DFT results

[DFT-r2SCAN] CaRuO3 (P63/mmc, No. 194): volume = 11.9 Å³/atom; vs experimental value: CaRuO3 (Pnma): volume 11.29 Å³/atom (diffraction)
[DFT-r2SCAN] AgInS2 (Ama2, No. 40): volume = 24.7 Å³/atom; vs experimental value: AgInS2 (R-3m): volume 19.76 Å³/atom (diffraction)
[MACE-MPA-0 (machine-learned potential)] B2 TiRu (Pm-3m, No. 221), [111] axis strained uniaxially by +1.5%: volume = 14.6 Å³/atom; vs experimental value: unstrained TiRu (Pm-3m): volume 14.47 Å³/atom (diffraction)
[PET-MAD-S 1.6 (machine-learned potential)] PbCd4Te5 (I4/mmm, No. 139): volume = 29.6 Å³/atom
[DFT-PBEsol] K4ThS4 (C2/m, No. 12): volume = 32.3 Å³/atom
[DFT-PBEsol] ordered Sn0.5Ge0.5Se0.25Te0.75 (Cm, No. 8): volume = 27.6 Å³/atom
[SevenNet-0 (machine-learned potential)] InGa3N2As2 (R3m): volume = 18.7 Å³/atom
[r2SCAN-L] Pt2NiZn (Pmmm, No. 47), NM calculation: volume = 13.9 Å³/atom